Computed values

We ran PBEsol on ordered Ti0.5Zr0.5N in P4/mmm and found that its near-Fermi-level density of states (DOS, window half-width ≈ 0.2 eV) is 0.401 states/eV per atom and its Fermi-surface average of v_F is 7.531 10⁵ m/s.

We ran r2SCAN on the (010) surface of zirconium titanium nitride (ZrTi2N3) in Immm (6.5-Å-thick slab) and found that its near-Fermi-level density of states (DOS, window half-width ≈ 0.2 eV) is 0.400 states/eV per atom.

When L12 FeNi3 in Pm-3m is calculated with PBEsol, the near-Fermi-level density of states (DOS, window half-width ≈ 0.2 eV) is 0.757 states/eV per atom, the spin polarisation near the Fermi level is -58.88 % and the maximum spin magnetic moment on a single atom is 2.828 μB. As measured, FeNi3 (Pm-3m) has an ordered moment of 2.97 μB (Cu3Au type (L1_2), for Fe, 298 K, neutron diffraction and magnetization).

We ran r2SCAN on a (110) film of MgAg2La (about 10 Å thick (on the ordered crystal's own axes), with Y for the outermost La) and found that its near-Fermi-level density of states (DOS, window half-width ≈ 0.2 eV) is 0.721 states/eV per atom.

When lutetium ruthenium silicide (LuRu2Si2) in I4/mmm is calculated with PBEsol, the near-Fermi-level density of states (DOS, window half-width ≈ 0.2 eV) is 0.517 states/eV per atom.

When Cu3Sn in Pmmn is calculated with PBE, the near-Fermi-level density of states (DOS, window half-width ≈ 0.2 eV) is 0.274 states/eV per atom.

We ran LDA on a nanosheet of SnSTe in P3m1 (3-layer slab) and found that its near-Fermi-level density of states (DOS, window half-width ≈ 0.2 eV) is 0.333 states/eV per atom.

We ran PBEsol on a (11-20)-oriented α-Ti surface (8.8-Å-thick slab) (remark: doubtful) and found that its near-Fermi-level density of states (DOS, window half-width ≈ 0.2 eV) is 1.114 states/eV per atom.

When a (010)-oriented intermetallic NaCd surface in Pmmn (13.1-Å-thick slab) is calculated with LDA (remark: doubtful), the near-Fermi-level density of states (DOS, window half-width ≈ 0.2 eV) is 0.232 states/eV per atom.

When L12 Fe3Pt in Pm-3m is calculated with WC, the near-Fermi-level density of states (DOS, window half-width ≈ 0.2 eV) is 1.199 states/eV per atom, the spin polarisation near the Fermi level is -27.67 % and the maximum spin magnetic moment on a single atom is 2.529 μB. As measured, it has an ordered moment of 2.7 μB (for Fe).

When MoSi in P213 is calculated with PBEsol, the near-Fermi-level density of states (DOS, window half-width ≈ 0.2 eV) is 0.687 states/eV per atom.

When the (0001) surface of FeCo2 in P-3m1 (18.5 Å film) is calculated with PBE, the near-Fermi-level density of states (DOS, window half-width ≈ 0.2 eV) is 1.197 states/eV per atom, the spin polarisation near the Fermi level is -70.75 % and the maximum spin magnetic moment on a single atom is 2.525 μB.

We ran PBEsol on the (110) surface of ZrCrRu2 in P4/mmm (8.9 Å film) and found that its near-Fermi-level density of states (DOS, window half-width ≈ 0.2 eV) is 1.306 states/eV per atom, its spin polarisation near the Fermi level is 41.51 % and its maximum spin magnetic moment on a single atom is 2.425 μB.

When Co4SiGe3 in Cm is calculated with PBEsol, the near-Fermi-level density of states (DOS, window half-width ≈ 0.2 eV) is 0.520 states/eV per atom, the G_Hill is 97.79 GPa and the E_Hill is 248.2 GPa.

We ran PBEsol on the (11-20) surface of CoAuSi4 in R-3m (7.8 Å film) and found that its near-Fermi-level density of states (DOS, window half-width ≈ 0.2 eV) is 0.403 states/eV per atom.

We ran r2SCAN on a (110)-oriented intermetallic HfW surface in Pm-3m (9.3-Å-thick slab) and found that its near-Fermi-level density of states (DOS, window half-width ≈ 0.2 eV) is 1.359 states/eV per atom.